Computed values

With MS2, we obtain for hexagonal Mo5Ge3 (P63/mcm) a cell length a of 7.374 angstrom and a lattice parameter c of 5.094 angstrom.
Calculations on Heusler Co2TiSn with PBE yield a cell length a of 6.090 angstrom. In the lab, it shows a = 6.077 Å.
With vdW-DF2, we obtain for tetragonal LaC2 (I4/mmm) a cell length a of 4.056 angstrom and a lattice parameter c of 6.672 angstrom. When it is measured, a = 3.93, c = 6.56 Å (C11).
Calculations on rock-salt VO (Fm-3m) with PBEsol yield a cell length a of 4.186 angstrom. When it is measured, a = 4.108 Å (cubic).
With rVV10, we obtain for FeB-type lanthanum monosilicide a cell length a of 8.527 angstrom, a unit-cell parameter b of 4.029 angstrom and a lattice parameter c of 6.084 angstrom. In the lab, LaSi (Pnma) shows a = 8.38, b = 3.99, c = 6.02 Å (diffraction, on the paper's own axes).
With BLYP, we obtain for 1T-vanadium(IV) selenide (remark: it relaxed far from the starting structure) a cell length a of 3.509 angstrom and a lattice parameter c of 12.254 angstrom. When VSe2 (P-3m1) is measured, a = 3.356, c = 6.15 Å (C6).
Calculations on hexagonal yttrium monoaluminate (P63/mmc) with r2SCAN+rVV10 yield a cell length a of 3.448 angstrom and a lattice parameter c of 11.350 angstrom. In the lab, it shows a = 3.68, c = 10.52 Å ((1,0)-type).
With vdW-DF-cx, we obtain for Sr2ZnSn2OS6 (P-421m) a cell length a of 9.635 angstrom and a lattice parameter c of 6.294 angstrom. In experiments on it, a = 9.664, c = 6.33 Å (tetragonal).
Calculations on monoclinic sodium nickel dioxide with r2SCAN yield a cell length a of 5.335 angstrom, a unit-cell parameter b of 2.823 angstrom, a lattice parameter c of 5.553 angstrom and a ∠(a, c) of 110.85 degrees. Measurements on it find a = 5.321, b = 2.844, c = 5.582 Å (powder diffraction, on the paper's own axes).
With r2SCAN, we obtain for tetragonal NaYTe4O10 (P42/nbc) a cell length a of 8.988 angstrom and a lattice parameter c of 13.376 angstrom. In the lab, it shows a = 8.934, c = 13.485 Å (298 K, diffraction).
With r2SCAN0, we obtain for ZrCl4 (P2/c) a cell length a of 6.520 angstrom, a unit-cell parameter b of 7.613 angstrom, a lattice parameter c of 6.274 angstrom and a ∠(a, c) of 108.29 degrees. As measured, ZrCl4 (P2/c) has a = 6.361, b = 7.407, c = 6.256 Å (X-ray diffraction, on the paper's own axes).
Calculations on hexagonal NbAu2 (P6/mmm) with r2SCAN yield a cell length a of 4.663 angstrom and a lattice parameter c of 2.740 angstrom. Measurements on it find a = 4.63, c = 2.73 Å (diffraction).
With optB86b-vdW, we obtain for tetragonal Cs2Ag2TiS4 (P42/mcm) a cell length a of 5.993 angstrom and a lattice parameter c of 13.596 angstrom. Experimentally, Cs2Ag2TiS4 (P42/mcm) has a = 6.024, c = 13.566 Å (153 K, X-ray diffraction).
With BLYP, we obtain for double perovskite tricalcium tungstate a cell length a of 5.622 angstrom, a unit-cell parameter b of 5.895 angstrom, a lattice parameter c of 9.889 angstrom and a ∠(a, c) of 124.44 degrees. As measured, it has a = 5.54, b = 5.79 Å (powder XRD, on the paper's own axes).
Calculations on orthorhombic zinc selenite (Pbca) with PBE0 yield a cell length a of 6.268 angstrom, a unit-cell parameter b of 11.927 angstrom and a lattice parameter c of 7.431 angstrom. In experiments on ZnSeO3 (Pbca), a = 6.225, b = 11.976, c = 7.188 Å (diffraction, on the paper's own axes).
With optB86b-vdW, we obtain for cubic lutetium sesquioxide a cell length a of 10.382 angstrom. When it is measured, a = 10.39 Å (D5_3 (bixbyite type), diffraction).
With r2SCANh, we obtain for rock-salt YbSe (Fm-3m) a cell length a of 5.889 angstrom. As measured, it has a = 5.932 Å (diffraction).
Calculations on monoclinic Cu6Sn5 with HSE06 yield a cell length a of 11.070 angstrom, a unit-cell parameter b of 7.302 angstrom, a lattice parameter c of 9.897 angstrom and a ∠(a, c) of 98.85 degrees. Experiment gives it a = 11.022, b = 7.282, c = 9.827 Å (on the paper's own axes).
With RPBE, we obtain for monoclinic Ga4SnS7 (Pc) a cell length a of 7.518 angstrom, a unit-cell parameter b of 6.640 angstrom, a lattice parameter c of 12.938 angstrom and a ∠(a, c) of 105.09 degrees. Measurements on Ga4SnS7 (Pc) find a = 7.269, b = 6.361, c = 12.408 Å (293 K, X-ray diffraction, on the paper's own axes).
Calculations on monoclinic WAl4 (Cm) with MS2 yield a cell length a of 5.234 angstrom, a unit-cell parameter b of 17.684 angstrom, a lattice parameter c of 5.203 angstrom and a ∠(a, c) of 100.09 degrees.
Calculations on BaSi2O5 (Pnma) with r2SCAN0 yield a cell length a of 13.507 angstrom, a unit-cell parameter b of 7.668 angstrom and a lattice parameter c of 4.620 angstrom. In experiments on it, a = 13.538, b = 7.696, c = 4.636 Å (powder XRD, on the paper's own axes).
Calculations on zincblende magnesium monosulfide with r2SCAN yield a cell length a of 5.668 angstrom. In experiments on it, a = 5.62 Å (zincblende).
Calculations on NaMnF3 (Pnma) with MS2 yield a cell length a of 5.745 angstrom, a unit-cell parameter b of 7.966 angstrom and a lattice parameter c of 5.509 angstrom. Experimentally, it has a = 5.747, b = 8.004, c = 5.548 Å (diffraction, on the paper's own axes).
Calculations on YAB (YAl3(BO3)4) (R32) with BEEF-vdW yield a cell length a of 9.363 angstrom and a lattice parameter c of 7.330 angstrom. As measured, YAl3(BO3)4 (R32) has a = 9.287, c = 7.243 Å (X-ray powder diffraction).